DFT results

PbGe2SiO8 (P3m1, trigonal) was studied in DFT-LDA, where its calculated energy gap equals 1.2 eV.

SrPbAsI (Pmm2, orthorhombic) was studied in DFT-LDA (remark: doubtful: the gap is so narrow that the bands may be crossed or inverted), where its calculated energy gap equals 0.1 eV.

Within HSE06 hybrid DFT, HfZrTi2O8 (C2/m, monoclinic) is found to have a calculated energy gap of 3.6 eV.

Within r2SCAN meta-GGA, hcp tin (under 3 GPa pressure) is found to have a calculated energy gap of 0.0 eV. Experiment gives Sn (α, Fd-3m) at ambient pressure a band gap of 0.0 eV (0 K).

Within GW (G0W0 from LDA), rock-salt NaCl (Fm-3m, cubic) is found to have a calculated energy gap of 8.0 eV. In the lab, it shows a band gap of 8.75 eV (at an uncertain temperature).

Within DFT (PBEsol), BiTaO4 (I41/amd) is found to have a calculated energy gap of 2.8 eV. In experiments on BiTaO4 (P-1), the band gap is 3.06 eV (powder, UV-vis diffuse reflectance).

Within DFT (PBE), Pb2ZrHfO6 (I4mm, tetragonal) is found to have a calculated energy gap of 2.2 eV.

Within DFT-LDA, BAs (P-6m2) is found to have a calculated energy gap of 0.5 eV. When BAs (zincblende, F-43m) is measured, the band gap is 1.82 eV.

Within DFT (PBE), TiCoPtAl (Pmmm) (-2.4% biaxial strain in the (001) plane) is found to have a calculated energy gap of 0.0 eV.

Within rSCAN, Pb2ZrSnO6 (Fm-3m, cubic) (in the Ba2ZrSnO6 lattice) is found to have a calculated energy gap of 2.9 eV.

Within DFT (PBEsol), lanthanum aluminum oxide (I4/mcm, tetragonal) (under 2 GPa pressure) is found to have a calculated energy gap of 3.5 eV. Measurements on LaAlO3 (perovskite) at ambient pressure find a band gap of 5.6 eV (d-state bandgap).

Pb3CdTaP4 (P-43m, cubic) (under 8 GPa pressure) was studied in DFT (PBE), where its calculated energy gap equals 0.0 eV.